tetragonal lutetium silicide LuSi2 (I41/amd, #141) | DFT (PBEsol) | volume 17.9 Å³ per atom [measured: LuSi2 (P6/mmm): volume = 16.31 Å³/atom (diffraction)]
Sc3Ti5C8 (R-3m) | DFT (r2SCAN) | volume 11.1 Å³ per atom
K5AgO2Se (P4/mmm), -2% uniaxial strain along [001] | DFT (r2SCAN) | volume 28.1 Å³ per atom
tetragonal indium palladium telluride InPd6Te (P4/mmm, #123), +1% uniaxial deformation along [110] | SevenNet-l3i5 (machine-learned potential) | volume 16.9 Å³ per atom
C8H20Cu2I2N4S4 (P-1), at 2 GPa | rVV10 | volume 11.0 Å³ per atom [measured: C8H20Cu2I2N4S4 (P-1) at ambient pressure: volume = 12.75 Å³/atom (296 K, diffraction)]
monoclinic Ti6P2O (C2/m, #12) | DFT (r2SCAN) | volume 13.8 Å³ per atom
tetragonal intermetallic Cr2Co5Ni (I4/mmm, #139) | PET-OMat-S (machine-learned potential) | volume 10.8 Å³ per atom
Ag6SnSO8 (I41/amd), -1% biaxial strain in the (110) plane | MACE-MPA-0 (machine-learned potential) | volume 15.2 Å³ per atom
orthorhombic silver zinc telluride AgZnTe2 (Amm2, #38) | DFT (PBEsol) | volume 28.8 Å³ per atom
BaGa2Se2Te2 (Cccm) | WC | volume 31.6 Å³ per atom
Ti2GeAs3 (P-4m2) | DFT (PBEsol) | volume 16.3 Å³ per atom
monoclinic Cu2CdSiS2Se2 (C2, #5) | DFT (LDA) | volume 19.8 Å³ per atom